Computed values

Q: What does rVV10 give for a P(Se) center (6-fold site) in Bi₃Se₄ (R3̄m, #166) (1 of 16 replaced)?
A: The density of electronic states g(E) within roughly 0.4 eV on either side of the Fermi level is 0.363 states/eV per atom.

Q: What does PET-MAD-S 1.6 (machine-learned potential) give for a neutral Ca-on-Pd antisite (5-fold site) in Ca2PtPd3Ga4 (P-4m2) (30-atom cell, from the pure elements) (remark: doubtful: it relaxed to a cell whose proportions differ from the given one's by over 8%)?
A: The defect formation enthalpy ΔHf is 2.3 eV.

Q: What does GGA-PBEsol give for a Ga(V) center in spinel Mg₂O₄V (1 of 4 replaced)?
A: The a-axis lattice constant is 8.326 angstrom, the ⟨d⟩ from the doped site to its 4 NNs is 1.877 angstrom and the relative change in volume per atom is -0.043 %.

Q: What does SOGGA give for a Mn(Fe) center (next to 8 Fe) in Co₃Fe₅ (R3̄m, #166) (1 of 20 replaced)?
A: The density of electronic states g(E) within roughly 0.4 eV on either side of the Fermi level is 0.692 states/eV per atom, the spin polarization P close to the Fermi level is -27.42 %, the total magnetization of the cell is 73.6 Bohr magnetons and the largest single-site spin moment (m_max) is 2.745 Bohr magnetons.

Task: estimate the HISS result for ClH₃K₄ (Cmmm, #65).
Answer: calculated max. energy gap near EF 5.153 eV and calculated energy gap between occupied and unoccupied states 5.153 eV

Task: estimate the DFT-LDA result for a W(Sn) center in IrSn₂ (Fm3̄m, #225) (1 of 16 replaced).
Answer: density of electronic states g(E) within roughly 0.4 eV on either side of the Fermi level 0.392 states/eV per atom

Experimentally, undoped Cu2S3Si (Cc) has a band gap of 2.56 eV (powder).
Task: estimate the GGA-PBEsol result for a Co(Si) center in Cu₂S₃Si (Cmc2₁, #36) (x_Co = 16.7%) (remark: doubtful: the moment doesn't fit the electron count, so bands are partly filled on this k-mesh).
Answer: calculated max. energy gap near EF 0.460 eV and calculated energy gap between occupied and unoccupied states 0.000 eV

Task: estimate the r2SCAN meta-GGA result for AsMo₂S₂ (P2₁/m, #11).
Answer: a-axis lattice constant 6.324 angstrom, b lattice parameter 3.200 angstrom, c 8.763 angstrom, volumetric mass density 6.368 g/cm^3, mean nearest-neighbor separation 2.419 angstrom and angle β between the conventional lattice vectors a and c 103.3 degrees

Q: What does PET-MAD-S 1.6 (machine-learned potential) give for a Si(As) center (4-fold site) in As₂CoLaNi (Cmme, #67) (1 of 12 replaced)?
A: The substitutional energy is 0.3 eV.

Task: estimate the TPSS result for an ultrathin sheet of CNb₂STe (P3m1, #156) (1L nanosheet) (remark: doubtful).
Answer: work function 5.8 eV

Q: What does vdW-DF3-opt1 give for AuBi₂Ni(101̄0) (P3̄m1, #164) (film 3.8 angstroms in thickness)?
A: The density of electronic states g(E) within roughly 0.2 eV on either side of the Fermi level is 0.267 states/eV per atom.

Task: estimate the HSE06 hybrid DFT result for the (100) surface of Cs2CuAuCl2Br4 (I4/mmm) (3.7 Å film).
Answer: ionization energy 6.3 eV